Formula	Symmetry	System	lab value	Functional	Remark	Result
TiIrGe	Pnma	-	-	LDA	-	formation energy -0.7 eV/atom
Ba3PSb	Pmmn	-	-	PBEsol	-	calculated smallest direct gap 0.448 eV
K2LiBi	Cmcm	-	-	r²SCAN	-	volume 37 Å³/atom
Au2CuPbSe4	I-42m	-	-	rev-vdW-DF2	-	density of states within about 0.2 eV of the Fermi level 0.594 states/eV per atom
CrPt6Bi	P4/mmm	-	-	HLE17	-	density of states within about 0.2 eV of the Fermi level 0.990 states/eV per atom; spin polarisation near the Fermi level 39.42 %; largest spin moment on one atom 3.886 μB
Al3GaGe4Se4	C2/m	-	-	PET-OMat-S (machine-learned potential)	doubtful: it includes the strain energy of another functional's geometry	energy relative to the Pm order -7.097 meV/atom
La2Sb	I4/mmm	-	formation enthalpy -293.8 kJ/mol (300 K, direct-reaction isoperibol calorimetry)	PBEsol	-	formation energy -0.9 eV/atom
Fe5CoGa2	Pbam	-1.5% uniaxial strain along [100]	-	GAM	-	net magnetic moment 1.8 μB/atom
CaPt2Au4	I4/mmm	+2.4% uniaxial strain along [110]	-	WC	-	density of states within about 0.2 eV of the Fermi level 0.419 states/eV per atom
Ba3SrW2O6F8	P1	-	-	PET-OMat-S (machine-learned potential)	-	lowest optical phonon at the zone centre (negative if imaginary) 55.12 cm⁻¹
NbCoSe2	P-4m2	+3.6% (001) biaxial strain	-	LDA	-	density of states within about 0.2 eV of the Fermi level 0.867 states/eV per atom; mean Fermi velocity 1.527 10⁵ m/s; spin polarisation near the Fermi level 1.87 %; largest spin moment on one atom 0.383 μB; magnetocrystalline anisotropy (positive for an easy axis) -0.019 meV/atom; magnetocrystalline anisotropy per volume (positive for an easy axis) -0.149 MJ/m³
LaPdCuZn	R3m	-	-	HSE06	-	density of states within about 0.2 eV of the Fermi level 0.471 states/eV per atom; mean Fermi velocity 6.001 10⁵ m/s; shear modulus (Hill average) 28.51 GPa; Young's modulus (Hill average) 75.69 GPa; elastic constant C11 125.4 GPa; elastic constant C12 59.14 GPa
Ir12Co2Ni	I4/m	+0.8% (001) biaxial strain	-	PBEsol	-	density of states within about 0.4 eV of the Fermi level 1.146 states/eV per atom; spin polarisation near the Fermi level -1.91 %; largest spin moment on one atom 1.172 μB; energy relative to the unstrained cell 3.014 meV/atom; mean in-plane stress, positive in tension 4.475 GPa
Hf5CrN6	C2/m	-	-	HSEsol	not the ground state	largest spin moment on one atom 2.427 μB
Rb2AgYF6	Fm-3m	-	-	LDA	-	calculated smallest direct gap 2.669 eV
Sn2Ta2SSe7	P3m1	-1.6% (0001) biaxial strain	-	HSE06+D3(BJ)	-	calculated band gap 0.0 eV